DFT results

Crystal & Symmetry & System & measured & Functional & Remark & Calculated lowest direct band-gap energy E$_{dir}$ [eV] \\
\hline
Zn$_{3}$S$_{2}$Se & R3m, rhombohedral & - & - & PBEsol & - & 1.543 \\
(100) GeSiO$_{4}$ surface & Cmmm, orthorhombic & t$_{film}$ = 12.3 Å & - & HSE03 & - & 3.994 \\
(11-20)-oriented Pb₂RbAsBr₂ surface & P-6m2 & thickness t = 6.4 Å & - & optB88-vdW & - & 0.650 \\
BiSrS$_{2}$F & P4/nmm, tetragonal & - & optical gap = 1.07 eV (at an unstated temperature, by optical absorption, on a powder) & LDA & doubtful: the k-points may have missed a band edge, or a crossing of bands & 0.727 \\
1T-HfS2 & P-3m1 & sheet, 1 layer & - & optB86b-vdW & - & 2.040 \\
(001) TaInS$_{2}$Se$_{2}$ surface & P2$_{1}$/c, monoclinic & t$_{film}$ = 6.3 Å & - & r²SCAN & - & 1.215 \\
(11$\bar{2}$0) wurtzite InAs surface & P6$_{3}$mc, hexagonal & t$_{film}$ = 6.5 Å & InAs (wurtzite, P63mc): band gap = 0.48 eV (nanostructure, 10 K, polarized photocurrent spectroscopy) & LDA & - & 1.154 \\
SnZnAg$_{2}$O$_{4}$ & C2/m, monoclinic & - & - & LDA & doubtful: the gap is so narrow that the bands may be crossed or inverted & 0.376 \\